mBEEF gives rutile-type RuO2 (uniaxially strained by +1.5% along [100]) an average volume per atom of 10.4 Å³ per atom. In experiments on unstrained RuO2 (P42/mnm), the volume is 10.46 Å³/atom (diffraction).
HSE06 gives WV4Zr (F-43m, cubic) (remark: without LO-TO splitting) a top zone-centre optical mode of 316 1/cm.
r2SCAN predicts that Ni2MgB2 (I4/mmm, tetragonal) has a density of states within about 0.2 eV of the Fermi energy of 0.512 states/eV per atom, a free-carrier plasma energy averaged over all directions of 5.483 eV, a Drude ħω_p (ab-plane component) of 5.238 eV, an unscreened plasma frequency along c of 5.943 eV, a ρ_0λ averaged over transport directions of 7.849 10⁻¹⁶ Ω m² and an in-plane ρλ product of 8.102 10⁻¹⁶ Ω m².
HSE06 gives BeHgS2 (Cm, monoclinic) a formation energy from the elements of -0.65 eV per atom.
r2SCAN predicts that Cd7Sn3 (C2/m) has a lowest q = 0 optical phonon frequency ν_opt (minus sign if imaginary) of 29.74 1/cm.
r2SCAN gives VGa3O7 (R3m, rhombohedral) (biaxially strained by +2% in the (11-20) plane) (remark: without LO-TO splitting) a top zone-centre optical mode of 1003 1/cm.
r2SCAN gives Sc4InN2S (P-6m2) (remark: doubtful) an intrinsic resistivity at 300 K of 28.2 μΩ·cm.
vdW-DF-cx gives Li2RbSbBr6 (R-3, rhombohedral) (biaxially strained by +1.6% in the (0001) plane, cell otherwise fixed) a lowest q = 0 optical phonon frequency ν_opt (minus sign if imaginary) of 42.98 1/cm.
r2SCAN gives CuSi2P3 (Imm2, orthorhombic) (pressure: 9 GPa) a calculated VBM–CBM gap of 0.00 eV.
optB86b-vdW predicts that Au3Hf2Mg (P4/mmm, tetragonal) (pressure: 10 GPa) has an average volume per atom of 17.3 Å³ per atom.
r2SCAN predicts that SnAlAgTe2S2 (C2, monoclinic) has a static ε_r of 10.2.
WC gives ZrAgKF6 (P312, trigonal) (pressure: 20 GPa) a calculated smallest direct gap of 2.179 eV.
PET-MAD-S 1.6 (machine-learned potential) gives InCaSiH (P3m1, trigonal) (remark: without LO-TO splitting) a top zone-centre optical mode of 1161 1/cm.
HSE06 gives L21 GaCo2Fe a formation energy from the elements of -0.32 eV per atom. In experiments on it, the formation enthalpy is -103.2 kJ/mol (powder, 298 K, high-temperature direct synthesis calorimetry).
r2SCAN predicts that InRh2Ba (R-3m, rhombohedral) has a formation energy from the elements of -0.40 eV per atom.
SCAN+rVV10 predicts that anti-CdI2-type Ta2C (biaxially strained by +1.6% in the (11-20) plane, cell otherwise fixed) (remark: doubtful) has a Fermi-surface average of v_F of 4.289 10⁵ m/s.